MgCo5Al4 (P4/mmm); DFT-r2SCAN; Fermi-level density of states 0.23 per eV per atom
scheelite-type CaMoO4 (I41/a); GW (G0W0 from r2SCAN); calculated band gap 5.71 eV; vs measured: band gap 3.79 eV (tetragonal scheelite, powder, UV-vis diffuse reflectance)
CaYSi3 (Cmcm); DFT-r2SCAN; Fermi-level density of states 0.53 per eV per atom
MnCu5Sn2 (P4/mmm); DFT-r2SCAN; ε2 at 0.5 eV excluding the intraband (Drude) term 60; ε2 at 0.75 eV excluding the intraband (Drude) term 55; ε2 at 1 eV excluding the intraband (Drude) term 39; ε2 at 1.25 eV excluding the intraband (Drude) term 33; ε2 at 1.5 eV excluding the intraband (Drude) term 24; ε2 at 2 eV excluding the intraband (Drude) term 16
W2MoTe2S4 (P3m1); r2SCAN+rVV10; shortest W–S distance 2.43 Å; shortest Mo–Te distance 2.68 Å
SrPtGa3 (I4mm); DFT-r2SCAN; mean atoms-in-molecules (AIM) basin volume for Sr 18.5 Å3; mean atoms-in-molecules (AIM) basin volume for Pt 27.2 Å3; mean atoms-in-molecules (AIM) basin volume for Ga 18.8 Å3
Ti4N (Cmmm); DFT-r2SCAN; volume 14.6 Å^3/atom
BaAl2Se4 (I422); r2SCAN+rVV10; electron eff. mass (ab plane) 0.58 mₑ; effective electron mass in the c direction 0.45 mₑ
Y3Pd4Ga2 (C2/m); DFT-r2SCAN; formation energy per atom -0.89 eV atom⁻¹
SrBe2(PO4)2 (P2_1/c); DFT-r2SCAN; bulk elastic modulus 85 GPa
Nd2Al3Ge4 (Cmce); DFT-r2SCAN; shear modulus 43.1 GPa; elastic modulus (E) 109 GPa; Poisson's ratio 0.27; mass per unit volume 6.04 g/cm³; modulus of hydrostatic compression 77.6 GPa; A^U 0.36
Ba4Ni3CoS8 (Amm2); DFT-r2SCAN; mass per unit volume 4.78 g/cm³